Calculated properties

compound, space group, case, observed, theory, remark, result
CdBeSSe, Pmn21, "+2.4% biaxial strain in the (001) plane, other dimensions held", -, r2SCAN, -, average nearest-neighbor distance ⟨d_NN⟩ 2.268 Å; d_min(Be–first shell) 2.105 Å; first-shell Be bond distance (max.) 2.367 Å
zinc-blende InP, #216, under biaxial strain of -1% in the (110) plane, "unstrained InP (zinc blende, F-43m): highest zone-centre phonon = 302 cm⁻¹ (confocal micro-Raman)", LDA, without LO-TO splitting, highest optical phonon frequency at Γ 314 cm^-1
Ta₃Sc₂Zn, #123, -, -, PBEsol, without LO-TO splitting, highest optical phonon frequency at Γ 211 cm^-1
MnP-type PtGe, -, -, -, r2SCAN, -, lowest ω_opt(Γ) (< 0 if imaginary) 38.27 cm^-1
HfTa₂V₃N₆, #187, -, -, PET-OMat-S (machine-learned potential), -, bulk modulus B 300 GPa
In₂ZnGeN₄, #82, -, -, PET-OMAD-S (machine-learned potential), without LO-TO splitting, highest optical phonon frequency at Γ 666 cm^-1
NaCaCdP, F-43m, -, -, LDA, -, average volume per atom 21 Å³ per atom
SrSnS₂, #123, -, -, PET-OMAD-S (machine-learned potential), without LO-TO splitting, highest optical phonon frequency at Γ 232 cm^-1
LiAg₅Sb₂O₈, #81, -, -, HSE06, -, formation energy -0.7 eV per atom
wurtzite-kesterite Ag₂ZnSnS₄, -, under biaxial strain of -0.75% in the (001) plane, -, PBEsol, -, lowest ω_opt(Γ) (< 0 if imaginary) 33.99 cm^-1
MgZn₂SbAs, #12, -, -, HSE06, -, density of states N(E) averaged over approximately E_F ± 0.4 eV 0.054 states/eV per atom
SnSi₂Ge₃, #8, under biaxial strain of -1% in the (001) plane, -, GFN1-xTB (tight binding), -, average volume per atom 24 Å³ per atom
SrTiPt₂Al, #119, -, -, PBEsol, -, ρ(300 K) 84 μΩ·cm
La₂LiCuSi₂, #187, -, -, PBEsol, -, lowest ω_opt(Γ) (< 0 if imaginary) -31.44 cm^-1
ZnAlInO₄, #74, -, -, PBEsol, doubtful, hole conductivity effective mass (directional harmonic mean) 1.338 m₀
SnC, #136, -, -, HSE06, -, average volume per atom 17 Å³ per atom
TiVGe, #139, -, -, TPSS, -, computed band gap 0.0 eV
NaAgIn2Se3Te, P1, -, -, HSE06, -, mean Na–neighbor distance (4 nearest neighbors) 2.883 Å
Ti₅MoCo₄, #123, "biaxially strained by +1.5% in the (110) plane, cell otherwise fixed", -, r2SCAN, without LO-TO splitting, highest optical phonon frequency at Γ 322 cm^-1
ordered PbS₀.₅Se₀.₅, #122, -, "PbS0.5Se0.5 (alloy, Fm-3m): band gap = 0.33 eV (300 K)", HSE06, -, computed band gap 1.2 eV
RbKSc2S4, P-6m2, -, -, PBEsol, -, CBM effective mass 0.65 m₀
CoAsO4, C2/m, -1.2% biaxial strain in the (100) plane, -, HSE06+D3(BJ), without LO-TO splitting, highest optical phonon frequency at Γ 747 cm^-1
PbSbO2Cl, Cmcm, -, -, r2SCAN, -, formation energy -1.5 eV per atom
ordered Ge₀.₃Si₀.₇, #160, "biaxially strained by +1.5% in the (0001) plane, cell otherwise fixed", -, AM05, -, E_strained − E_unstrained 6.161 meV per atom; average in-plane stress (σ_xx + σ_yy)/2 (tensile > 0) 3.064 GPa